Hf6NiSb2 (P-62m): theory against experiment

Lattice constant c: experiment: 3.641 Å (polycrystal, powder XRD); 3.621 Å (single crystal, single-crystal X-ray diffraction) | calculated: GGA-PBEsol 3.573 Å; r²SCAN 3.621 Å
Lattice constant a: experiment: 7.64 Å (polycrystal, powder XRD) | calculated: GGA-PBEsol 7.622 Å; r²SCAN 7.668 Å